Simulation summary

Zn2SiO4 (No. 122), uniaxial strain ∥ [001]: +3.6%, transverse dimensions constant; rigid-ion Morse (force field); energy relative to the unstrained cell 9.082 meV/atom; uniaxial stress, positive in tension 6.989 GPa
B1 KI, at 3 GPa; HSE06@PBE; calculated smallest direct gap 5.258 eV [experimental value: KI (Fm-3m) at ambient pressure: band gap = 6.3 eV]
Sn5S3Se7 (Cm); PBE+D3(BJ); calculated band gap 0.6 eV
Mg2TiSiO6 (No. 146), biaxially strained by -1.6% in the (10-10) plane; r2SCAN; lattice constant c 13.33 Å; density 3.960 g/cm³; mean distance to the nearest neighbour 1.840 Å; shortest distance from Mg to its first shell of neighbours 1.986 Å; longest distance from Mg to its first shell of neighbours 2.161 Å; strain normal to the (10-10) plane 1.072 %
HfTi3O8 (No. 6), biaxially strained by -2% in the (001) plane; PBEsol (remark: doubtful); hole mass (harmonic mean over directions) 3.711 m_e
GdCo2Sn4 (Pnma); PBE+U; formation energy -0.3 eV/atom
In3GaP4 (No. 215); PBE0@PBE; calculated band gap 1.9 eV [experimental value: In0.75Ga0.25P (P63mc): band gap = 1.6 eV (nanostructure, 10 K, photoluminescence assigned to band-to-band emission)]
Mg2AsCl (No. 160); PET-OMAD-S+D3(BJ) (machine-learned potential) (remark: doubtful: it relaxed to a cell whose proportions differ from the given one's by over 8%); bulk modulus 32 GPa
rocksalt KCl; PBE+SOC; calculated smallest direct gap 5.227 eV [experimental value: band gap = 8.7 eV]
CoPd (No. 187); PBE (remark: doubtful); density of states within about 0.2 eV of the Fermi level 1.082 states/eV per atom
Ca2ZrSnO6 (No. 38); SevenNet-l3i5 (machine-learned potential) (remark: without LO-TO splitting); highest zone-center phonon 775 cm-1
Sn2Ge5S7 (No. 12); PET-OMAD-S (machine-learned potential); bulk modulus 57 GPa
In3P2As (No. 8); GFN1-xTB (tight binding); shear modulus (Hill average) 21.21 GPa; Young's modulus (Hill average) 57.14 GPa
BaSnTi2O6 (No. 123); r2SCAN (remark: doubtful: it includes the strain energy of another functional's geometry); formation energy -2.9 eV/atom
SiGe (No. 15); LDA; energy relative to the Pmma order -3.107 meV/atom
Li2SbNbS6 (No. 146); SevenNet-l3i5 (machine-learned potential); elastic constant C11 55.68 GPa; elastic constant C12 26.21 GPa; elastic constant C13 23.47 GPa; elastic constant C33 52.11 GPa; elastic constant C44 0.65 GPa